Q: What does HSE06 hybrid DFT give for Ca₂CdUS₆ (calcium cadmium uranium sulfide) (R3)?
A: The theoretical E_g^dir is 2.34 eV, the theoretical E_g (with SOC) is 2.03 eV and the theoretical E_g^dir (with SOC) is 2.16 eV.

Task: estimate the HSE06 hybrid DFT result for cubic GeTe (Fm-3m).
Answer: theoretical E_g^dir 0.42 eV, theoretical E_g (with SOC) 0.28 eV and theoretical E_g^dir (with SOC) 0.28 eV
In the lab, GeTe (R3m) shows an optical gap of 0.8 eV (crystalline, approximate absorption edge, probably Burstein-shifted above the true gap).

Task: estimate the HSE06 hybrid DFT result for Tl2HfI4Cl2 (C2/m).
Answer: theoretical E_g^dir 2.92 eV, theoretical E_g (with SOC) 2.83 eV and theoretical E_g^dir (with SOC) 2.83 eV

Q: What does GW (G0W0@r2SCAN) give for LaCuO3 (R-3c)?
A: The theoretical E_g^dir is 1.66 eV, the quasiparticle renormalization factor Z at the VBM is 0.66 and the quasi-particle pole strength at the conduction band bottom is 0.64.

Q: What does HSE06 hybrid DFT give for K3IrO3 (P63/mmc)?
A: The theoretical E_g^dir is 2.57 eV, the theoretical E_g (with SOC) is 2.53 eV and the theoretical E_g^dir (with SOC) is 2.53 eV.

Q: What does r2SCAN+rVV10 give for Ca₄BiI₅ (calcium bismuth iodide) (C2/m)?
A: The theoretical E_g^dir is 1.63 eV and the theoretical E_g (with SOC) is 1.32 eV.

Task: estimate the r2SCAN+rVV10 result for C3H12GaP (P21/m).
Answer: theoretical E_g^dir 5.44 eV

Task: estimate the HSE06 hybrid DFT result for Sc₃CrO₆ (scandium chromium oxide) (R3̄).
Answer: theoretical E_g^dir 4.79 eV

Q: What does HSE06 hybrid DFT give for BiNb₃(PO₄)₆ (R3)?
A: The theoretical E_g^dir is 3.75 eV, the theoretical E_g (with SOC) is 3.70 eV and the theoretical E_g^dir (with SOC) is 3.70 eV.

Task: estimate the HSE06 hybrid DFT result for PbIn2PaBr8 (P2/m).
Answer: theoretical E_g^dir 2.88 eV

Q: What does HSE06 hybrid DFT give for Cd2P3I (C2/c)?
A: The theoretical E_g^dir is 2.31 eV, the theoretical E_g (with SOC) is 1.78 eV and the theoretical E_g^dir (with SOC) is 2.28 eV.
In experiments on it, the band gap is 1.74 eV (powder). In experiments on Cd2P3I (Cc), the band gap is 1.83 eV.

Task: estimate the r2SCAN+rVV10 result for C₂₁H₂₁ClSn (R3).
Answer: theoretical E_g^dir 3.81 eV and theoretical E_g (with SOC) 3.74 eV

Task: estimate the HSE06 hybrid DFT result for SrPtOsO6 (P312).
Answer: theoretical E_g^dir 1.43 eV

Task: estimate the HSE06 hybrid DFT result for intermetallic Sr₂HoPaBi₄ (P2/m) (remark: 4f levels left out).
Answer: theoretical E_g^dir 0.42 eV

Q: What does HSE06 hybrid DFT give for RhSbS (Pca2₁)?
A: The theoretical E_g^dir is 1.82 eV, the theoretical E_g (with SOC) is 1.47 eV and the theoretical E_g^dir (with SOC) is 1.74 eV.

Q: What does HSE06 hybrid DFT give for B-type aluminium metaphosphate?
A: The theoretical E_g^dir is 7.94 eV and the theoretical E_g (with SOC) is 7.94 eV.

Q: What does HSE06 hybrid DFT give for Ra3Co2H12 (P-3m1)?
A: The theoretical E_g^dir is 4.26 eV, the theoretical E_g (with SOC) is 4.07 eV and the theoretical E_g^dir (with SOC) is 4.14 eV.

Q: What does HSE06 hybrid DFT give for LiAgGeO₃ (Pnma)?
A: The theoretical E_g^dir is 3.25 eV and the theoretical E_g (with SOC) is 2.49 eV.

Task: estimate the HSE06 hybrid DFT result for PbBi₄S₇ (lead bismuth sulfide) (Cm).
Answer: theoretical E_g^dir 1.49 eV, theoretical E_g (with SOC) 0.76 eV and theoretical E_g^dir (with SOC) 0.83 eV

Q: What does HSE06 hybrid DFT give for chromium(II) orthophosphate (P2₁/c)?
A: The theoretical E_g^dir is 4.02 eV.

Q: What does HSE06 hybrid DFT give for GeAsP (P1)?
A: The theoretical E_g^dir is 1.70 eV and the theoretical E_g (with SOC) is 1.35 eV.

Q: What does HSE06 hybrid DFT give for LiMnInBr₄ (lithium manganese indium bromide) (P2₁/m)?
A: The theoretical E_g^dir is 4.16 eV.

Task: estimate the HSE06 hybrid DFT result for C₁₁H₁₀O₄ (P1̄).
Answer: theoretical E_g^dir 3.66 eV and theoretical E_g (with SOC) 3.58 eV

Q: What does HSE06 hybrid DFT give for TbTmSi₂O₇ (C2) (remark: 4f levels left out)?
A: The theoretical E_g^dir is 6.55 eV.